Hf$_{6}$CN$_{2}$ in P-31m was studied in r2SCAN+SOC, where its average DOS within approximately ±0.2 eV of the Fermi level equals 0.780 states/eV per atom.

Within MACE-MPA-0 (machine-learned potential), Fe$_{7}$SnAl$_{4}$ in P-3m1 (remark: without LO-TO splitting) is found to have an ω$_{max}$(Γ) of 314 cm⁻¹.

Ca$_{2}$In in Cmcm (1.5 GPa) was studied in hybrid DFT (HSE06), where its V/N equals 31.1 A^3/atom. Experimentally, Ca2In (Pnma) at ambient pressure has a volume of 32.53 Å³/atom (diffraction).

Sn6TeSe in Pmm2 (+0.8% biaxial strain in the (010) plane) was studied in DFT (PBEsol) (remark: doubtful), where its average DOS within approximately ±0.4 eV of the Fermi level equals 0.414 states/eV per atom and its strain energy per atom equals 1.122 meV per atom.

Within revTPSS, CoIrAl$_{2}$ in I4/mmm is found to have an average DOS within approximately ±0.2 eV of the Fermi level of 0.426 states/eV per atom.

In6Te2S in C2/m was studied in DFT (LDA), where its calculated energy band gap equals 0.00 eV.

Within vdW-DF2, MgPb$_{3}$Sn$_{2}$Se$_{6}$ in P3m1 (remark: doubtful) is found to have an electron effective mass m* of 0.24 m_e.

Within TASK, CrFCl$_{2}$ in Immm (+2% (001) biaxial strain) is found to have an orientationally averaged effective hole mass (harmonic average) of 2.099 m_e and a highest spin magnetic moment among all atomic sites of 2.941 Bohr magnetons.

SrAu$_{4}$Sn in F-43m was studied in DFT (PBEsol), where its Hill shear modulus equals 26.79 GPa, its Young's modulus (Voigt–Reuss–Hill average) equals 73.90 GPa, its elastic constant C$_{11}$ equals 126.2 GPa, its elastic constant C$_{12}$ equals 89.91 GPa, its elastic constant C$_{44}$ equals 34.79 GPa and its ν (Hill average) equals 0.379.

IrRu$_{6}$ in R-3m (at the lattice parameters of IrCo$_{6}$) was studied in DFT (r2SCAN), where its average DOS within approximately ±0.2 eV of the Fermi level equals 0.781 states/eV per atom.

Within hybrid DFT (HSE06), Pd$_{2}$CoIn in P4/mmm is found to have a calculated energy band gap of 0.00 eV.

Within BEEF-vdW, Sr$_{2}$Fe$_{3}$O$_{5}$ in Immm is found to have a calculated energy band gap of 0.00 eV.

Within DFT (PBEsol), La$_{3}$Au$_{2}$Ga$_{2}$ in C2/m is found to have a V/N of 25.6 A^3/atom.

Within HSE06+D3(BJ), Ca$_{2}$CrO$_{3}$Br in P4/nmm (remark: not the ground state) is found to have a highest spin magnetic moment among all atomic sites of 2.497 Bohr magnetons.

PbHg2S3 in P3m1 was studied in DFT (r2SCAN) (remark: doubtful: two programs disagree under PBEsol), where its V/N equals 29.0 A^3/atom.

Within PET-MAD-S 1.6 (machine-learned potential), ZrTa$_{3}$C$_{2}$ in C2/m is found to have a formation energy from the elements of -0.69 eV/atom.